Calculated properties

Calculations on AgSn2AsBr2 [P-6m2] with PW91 yield a DOS near E_F (about ±0.2 eV) of 0.125 states/eV per atom.
Calculations on monoclinic HfO2 with DFT (PBE) yield a formation energy from the elements of -3.49 eV/atom. Experimentally, it has a formation enthalpy of -1145 kJ/mol (298 K, Barin thermochemical tables).
With DFT (PBE), we obtain for a 2D sheet of BiSbS3 (uniaxial strain ε_yy = +1.5%, y in-plane and ⊥ shortest lattice vector) (remark: doubtful) an ionization energy of 6.11 eV.
Calculations on La4Fe3Sn8 [Pmm2] with DFT (PBE) yield a total magnetic moment per atom of 0.12 μ_B/atom.
Calculations on Zn6S2Se3Te [P3m1] with PET-MAD-S 1.6 (machine-learned potential) yield an incompressibility of 62 GPa.
Calculations on R8 Sn [R-3] with r2SCAN meta-GGA yield an incompressibility of 40 GPa. Measurements on Sn (I41/amd) find a bulk modulus of 53 GPa.
With PBEsol+D3, we obtain for MgAg6Cl8 [Fm-3m] (-1.6% (110) biaxial strain) a calculated min. direct gap of 1.159 eV.
Calculations on LiGe [Immm] with r2SCAN meta-GGA yield a DOS near E_F (about ±0.2 eV) of 0.164 states/eV per atom and an average electron speed at the Fermi level of 6.962 10⁵ m/s.
With optB88-vdW, we obtain for zinc blende InBi an average volume per atom of 40.8 Å³ per atom. In experiments on InBi (P4/nmm), the volume is 29.88 Å³/atom (diffraction).
Calculations on Mg2C [Fm-3m] (-1.2% uniaxial strain along [001]) with DFT-LDA (remark: doubtful) yield an electron band mass of 0.27 m_0.
Calculations on ordered Cd0.125Hg0.25Zn0.625Se [Pm] with Stillinger-Weber (force field) yield an incompressibility of 63 GPa.
Calculations on TiP [P6_3/mmc] with r2SCAN meta-GGA yield a DOS near E_F (about ±0.4 eV) of 0.647 states/eV per atom, a spin polarization near the Fermi level of 9.69 % and a largest local spin magnetic moment μ_spin of 0.359 Bohr magnetons.
Calculations on InGaN2 [P3m1] with HSE06@PBE yield a calculated bandgap of 1.34 eV. In the lab, In0.5Ga0.5N (alloy, wurtzite, P63mc) shows a band gap of 1.75 eV (film, 295 K, optical absorption).
Calculations on AlBN2 [R3m] (+1% (0001) biaxial strain) with DFT (PBEsol) (remark: without LO-TO splitting) yield a top zone-centre optical mode of 1019 cm-1.
With DFT (PBE), we obtain for PbBi2Te4 [I-4m2] a D_calc of 7.247 g/cm³, an average nearest-neighbor distance of 3.145 angstrom, a unit cell dimension a of 6.383 angstrom, a unit-cell parameter c of 12.77 angstrom and an avg. NN distance at the Pb site (6 neighbors) of 3.216 angstrom. When PbBi2Te4 (trigonal, R-3m) is measured, the density is 7.93 g/cm³ (X-ray density).
With PET-OMat-S (machine-learned potential), we obtain for B20 NiSi [P2_13] an average volume per atom of 11.4 Å³ per atom. When NiSi (Pnma) is measured, the volume is 12.15 Å³/atom (diffraction).
Calculations on PbSi [F-43m] with PET-OMat-S (machine-learned potential) yield an incompressibility of 40 GPa.
With DFT (PBEsol), we obtain for AgIn [C2/m] (+1.5% biaxial strain in the (001) plane) an average volume per atom of 20.6 Å³ per atom.
Calculations on NaMgF3 [Pm-3m] with r2SCAN meta-GGA yield an ε_∞ (isotropic average) of 1.873, a mean long-wavelength refractive index of 1.368 and a birefringence Δn (n_e − n_o) of 0.000. As measured, NaMgF3 (neighborite, Pnma) has a size of the birefringence of 0.003 (at 589 nm). As measured, NaMgF3 (orthorhombic perovskite (neighborite), Pnma) has a refractive index of 1.364 (at 589 nm).
Calculations on Mn2SiWO7 [Cm] with DFT (PBEsol) yield a largest local spin magnetic moment μ_spin of 4.382 Bohr magnetons.
Calculations on ordered Hf0.375Zr0.625N [P3m1] with DFT-LDA yield an average volume per atom of 11.4 Å³ per atom.
Calculations on W3Ni2Al4 [C222] with SevenNet-l3i5 (machine-learned potential) yield an average volume per atom of 14.4 Å³ per atom.
With DFT (PBE), we obtain for Sc2AlN3 [P-3m1] a unit cell dimension a of 3.105 angstrom, a unit-cell parameter c of 7.553 angstrom, a D_calc of 4.183 g/cm³, an average nearest-neighbor distance of 2.174 angstrom, a distance from aluminum to the closest atom in its first coordination shell of 2.121 angstrom and a longest center-to-vertex distance in the Al coordination polyhedron of 2.121 angstrom.
Calculations on YIn2N3 [Immm] (+1.6% (001) biaxial strain) with DFT (PBE) yield a unit cell dimension a of 3.430 angstrom, a cell parameter along the b axis of 4.925 angstrom, a unit-cell parameter c of 9.852 angstrom, a D_calc of 7.194 g/cm³, an average nearest-neighbor distance of 2.357 angstrom and a distance from nitrogen to the closest atom in its first coordination shell of 2.340 angstrom.